DFT-PBE run on CsCl-type HfRu finished: DOS within ~0.2 eV of EF = 0.228 states/eV per atom, avg. Fermi velocity vF = 7.271 10⁵ m/s
DFT-r2SCAN run on LiV2O4 [Fd-3m], started as Imma (remark: doubtful: it includes the strain energy of another functional's geometry) finished: formation energy from the elements = -2.63 eV atom⁻¹
MACE-MPA-0 (machine-learned potential) run on ZrFe2C [Fm-3m] (remark: without LO-TO splitting) finished: highest optical phonon frequency at Γ = 239 cm⁻¹
DFT-PBE run on Ge2TeSe [R3m] finished: volume = 25.9 Å^3/atom
DFT-HSE06 run on Ba2ZrTiO6 [Amm2] finished: calculated Eg^dir = 4.687 eV
DFT-r2SCAN run on AgCd2AlTe4 [P1] finished: directional harmonic mean hole mass ⟨1/mh*⟩⁻¹ = 0.513 m_0, energy difference ΔE with respect to the Pmm2 ordered configuration = -8.988 meV/atom
LAK run on Ni2Mo [P63/mmc] finished: DOS within ~0.4 eV of EF = 1.328 states/eV per atom
PET-MAD-S 1.6 (machine-learned potential) run on CoNi3Si8 [Cmmm], uniaxial strain ε = +4.5% along [010] finished: volume = 13.0 Å^3/atom
PET-MAD-S 1.6 (machine-learned potential) run on Hf3ZrSe8 [P-4m2], P = 12 GPa finished: volume = 21.6 Å^3/atom
PBE+U run on Na2Mn2Nb4O13 [C2/m] finished: formation energy from the elements = -2.74 eV atom⁻¹
DFT-PBEsol run on GaAl2 [P-3m1] finished: lattice parameter along the a axis = 2.870 Å, c = 14.09 Å, mass per unit volume = 4.089 g/cm3, mean nearest-neighbour (NN) spacing = 2.853 Å, minimum first-shell coordination distance d_min of Ga = 2.870 Å, longest Ga bond length in the first coordination shell = 2.932 Å
DFT-PBEsol run on CsRb5Au2Ge8 [Pmm2], biaxial ε∥ = -1.6%, (001) plane finished: CBM effective mass = 0.60 m_0
DFT-PBEsol run on TaSe2, free-standing 2D crystal, uniaxial strain εxx = +0.75%, x ∥ shortest lattice vector finished: lowest ω_opt(Γ) (< 0 if imaginary) = 134.4 cm⁻¹
DFT-r2SCAN run on Zn3Sb2P4 [P-43m] finished: calculated bandgap = 0.00 eV
DFT-PBE run on BaSbCl [Cc], +1% uniaxial strain along [010] finished: lattice parameter along the a axis = 9.764 Å, b-axis length = 5.349 Å, c = 9.996 Å, mass per unit volume = 4.265 g/cm3, mean nearest-neighbour (NN) spacing = 2.983 Å, minimum first-shell coordination distance d_min of Ba = 3.313 Å
SevenNet-0 (machine-learned potential) run on CaAgO2 [Cmme] finished: volume = 13.8 Å^3/atom
PET-MAD-S 1.6 (machine-learned potential) run on BiVO4 [Cmmm] finished: isotropic shear modulus μ (Hill approximation) = 63.97 GPa, polycrystalline Young's modulus (Hill) = 168.9 GPa, Poisson's ratio (Voigt–Reuss–Hill average) = 0.320, vL (polycrystal) = 5.872 km/s, transverse elastic wave velocity in the polycrystal = 3.019 km/s, θD from elastic constants = 430.6 K
r2SCAN+rVV10 run on scheelite-type NaLaW2O8 [I-4] finished: CBM effective mass = 1.80 m_0
r2SCAN+rVV10 run on Ga2SeS [P3m1], biaxial ε∥ = -1.5%, (0001) plane finished: directional harmonic mean hole mass ⟨1/mh*⟩⁻¹ = 0.366 m_0
DFT-PBE run on scheelite-type NaO4I [I41/a] finished: volume = 15.0 Å^3/atom [lab value: volume = 14.18 Å³/atom (diffraction)]
PET-OMAD-S (machine-learned potential) run on AlBPSb [R3m] (remark: without LO-TO splitting) finished: highest optical phonon frequency at Γ = 669 cm⁻¹
MACE-MPA-0 (machine-learned potential) run on MgSnN2 [P3m1], on the lattice of MgGeN2 finished: B0 = 246 GPa
PBE+D3(BJ) run on γ-GaSe [R3m], -2% biaxial strain in the (0001) plane (remark: without LO-TO splitting) finished: highest optical phonon frequency at Γ = 310 cm⁻¹ [lab value: unstrained GaSe (γ, R3m): highest zone-centre phonon = 307.4 cm⁻¹ (single crystal, 298 K, A1 mode, Raman scattering)]
vdW-DF-C09 run on NaLaFeTaO6 [F-43m] finished: total magnetic moment per atom = 0.45 μ_B/atom